Task: estimate the r2SCAN result for a (110)-oriented surface of Bi<sub>3</sub>Pt<sub>2</sub>Mg<sub>8</sub> (space group Cmmm, orthorhombic) (d<sub>slab</sub> = 15.3 Å).
Answer: computed E<sub>g</sub> 0.0 eV

Q: What does PBEsol give for a (110)-oriented surface of Heusler InAg<sub>2</sub>Y (d<sub>slab</sub> = 4.9 Å)?
A: The computed E<sub>g</sub> is 0.0 eV.

Task: estimate the PBEsol result for the (101) surface of ScCuOS (space group P4/nmm) (9.9 Å film) (remark: doubtful: the cells may differ in a second way, such as a distortion that only some of them made, so their differences needn't come from the stated change).
Answer: computed E<sub>g</sub> 1.2 eV

Task: estimate the HSE12 result for InYSe<sub>3</sub> (space group P2<sub>1</sub>/m, monoclinic).
Answer: computed E<sub>g</sub> 2.6 eV

Q: What does LDA give for Al<sub>3</sub>GaPSb<sub>3</sub> (space group R3m, rhombohedral)?
A: The computed E<sub>g</sub> is 0.0 eV.

Task: estimate the r2SCAN+SOC result for YbAuIn2 (space group Cmcm).
Answer: computed E<sub>g</sub> 0.0 eV

Task: estimate the BEEF-vdW result for a (100)-oriented surface of RuMnCaSi<sub>2</sub> (space group I-4m2, tetragonal) (d<sub>slab</sub> = 7.9 Å).
Answer: computed E<sub>g</sub> 0.0 eV

Task: estimate the SCAN0 result for InAsS3Se (space group P1).
Answer: computed E<sub>g</sub> 3.7 eV

Q: What does HSE12s give for ZnAg<sub>2</sub>SiS<sub>4</sub> (space group Pmn2<sub>1</sub>, orthorhombic)?
A: The computed E<sub>g</sub> is 2.7 eV.
Measurements on ZnAg2SiS4 (Pc) find an optical gap of 3.28 eV (at an unstated temperature, by diffuse reflectance spectroscopy).

Task: estimate the HSEsol+SOC result for a (11-20)-oriented surface of NiBaGe<sub>2</sub> (space group R-3m, rhombohedral) (d<sub>slab</sub> = 6.1 Å).
Answer: computed E<sub>g</sub> 0.0 eV

Task: estimate the AM05 result for Rh<sub>2</sub>UB<sub>2</sub>C (space group Fmmm, orthorhombic).
Answer: computed E<sub>g</sub> 0.0 eV

Q: What does PBEsol give for a (110)-oriented surface of CoMoTiHf (space group F-43m, cubic) (d<sub>slab</sub> = 6.6 Å)?
A: The computed E<sub>g</sub> is 0.0 eV.